DFT results

Calculations on WP2 [Pa-3] with PET-OMAD-S (machine-learned potential) yield a V/N of 16.9 Å^3/atom. Experimentally, WP2 (Cmc21) has a volume of 14.64 Å³/atom (diffraction).
Calculations on Al2AsSb [P3m1] with PET-OMat-S+D3(BJ) (machine-learned potential) yield a V/N of 25.9 Å^3/atom.
With DFT (PBE), we obtain for Fe5Pd3Pt2 [R-3m, no. 166] a V/N of 14.3 Å^3/atom.
Calculations on monoclinic AlNbO4 [C2/m, no. 12] with DFT (PBEsol) yield a V/N of 11.7 Å^3/atom.
Calculations on anti-CdI2-type W2C with revTPSS yield a V/N of 12.3 Å^3/atom.
Calculations on B4N3P [Pmm2] (+2.4% uniaxial strain along [010]) with DFT (PBEsol) yield a V/N of 7.3 Å^3/atom.
Calculations on Ba2BiNbO6 [P4/mmm, no. 123] with PET-OMat-S (machine-learned potential) yield a V/N of 16.4 Å^3/atom.
Calculations on NbMo2GeSi5 [Cm] with DFT (PBEsol) yield a V/N of 13.9 Å^3/atom.
With GFN1-xTB (tight binding), we obtain for ordered Sn0.25Si0.75C [P-43m, no. 215] (-3.6% [111] uniaxial strain) a V/N of 11.4 Å^3/atom.
With DFT (PBEsol), we obtain for Cu2S [I4_1/amd, no. 141] (+2.25% (001) biaxial strain) a V/N of 15.1 Å^3/atom. Measurements on unstrained Cu2S (P43212) find a volume of 15.02 Å³/atom (diffraction).
Calculations on MoSSe [P-6m2, no. 187] (+1% (0001) biaxial strain) with PBE+D3(BJ) yield a V/N of 18.7 Å^3/atom.
Calculations on rock-salt NiO (+2% (001) biaxial strain) with DFT (PBEsol) (remark: not the ground state) yield a V/N of 8.9 Å^3/atom. When unstrained NiO (Fm-3m) is measured, the volume is 9.12 Å³/atom (diffraction).
Calculations on In7P4As3 [Cm] with DFT (PBEsol) yield a V/N of 26.6 Å^3/atom.
With PET-MAD-S 1.6 (machine-learned potential), we obtain for ordered Hf0.5Ti0.5Se2 [R-3m, no. 166] (under 6 GPa) a V/N of 19.5 Å^3/atom.
Calculations on rock-salt PbTe [Fm-3m] with PET-OMAD-S (machine-learned potential) yield a V/N of 33.4 Å^3/atom. In the lab, PbTe (Fm-3m) shows a volume of 33.61 Å³/atom (298 K, diffraction).
Calculations on ZrTiGe2 [Pmma] with DFT (PBEsol) yield a V/N of 17.2 Å^3/atom.
With AM05, we obtain for L12 Ni3Mn a V/N of 10.7 Å^3/atom. In the lab, it shows a volume of 11.60 Å³/atom (diffraction).
With DFT (PBE), we obtain for Cs2PbF6 [Fm-3m, no. 225] (under 0.5 GPa) a V/N of 22.8 Å^3/atom.
With WC, we obtain for cubic PbTiO3 [Pm-3m] (at 8 GPa) a V/N of 11.6 Å^3/atom. In experiments on PbTiO3 (P4mm) at ambient pressure, the volume is 12.63 Å³/atom (diffraction).
With DFT (PBEsol), we obtain for FeCoPd2 [Fm-3m] a V/N of 13.1 Å^3/atom.
With PBE+D4, we obtain for C [Fd-3m, no. 227] (+1.5% (111) biaxial strain) a V/N of 5.8 Å^3/atom. In experiments on unstrained C (Fd-3m), the volume is 5.67 Å³/atom (323 K, diffraction).
Calculations on Cs6CuAgO2 [P-6m2, no. 187] with DFT (PBEsol) yield a V/N of 37.9 Å^3/atom.
Calculations on SnSi2O6 [C222] with DFT (PBEsol) yield a V/N of 16.3 Å^3/atom.
Calculations on TeI2 [P4_2/mnm, no. 136] with DFT-LDA yield a V/N of 44.9 Å^3/atom.
With PBE+D3(BJ), we obtain for Sb2GaP2As [Cm, no. 8] a V/N of 26.7 Å^3/atom.
Calculations on Nb2MnSi6 [C222] with DFT (PBEsol) yield a V/N of 13.6 Å^3/atom.
With DFT (PBEsol), we obtain for V3Se4 [C2/m, no. 12] a V/N of 17.1 Å^3/atom. Measurements on it find a volume of 18.24 Å³/atom (diffraction).
Calculations on CaSrSn2O6 [Amm2] with DFT (PBEsol) yield a V/N of 13.3 Å^3/atom.
Calculations on Cu2ZnSnSSe3 [Cm, no. 8] (+3% (001) biaxial strain) with DFT (PBEsol) yield a V/N of 22.3 Å^3/atom.
Calculations on NbMoSi4 [Cmme, no. 67] with optB88-vdW yield a V/N of 14.6 Å^3/atom.
Calculations on TiAl2 [Cmmm, no. 65] with AM05 yield a V/N of 15.6 Å^3/atom. In the lab, it shows a volume of 16.09 Å³/atom (diffraction).
Calculations on La2PtPdBi2 [R3m, no. 160] with SevenNet-0 (machine-learned potential) yield a V/N of 28.3 Å^3/atom.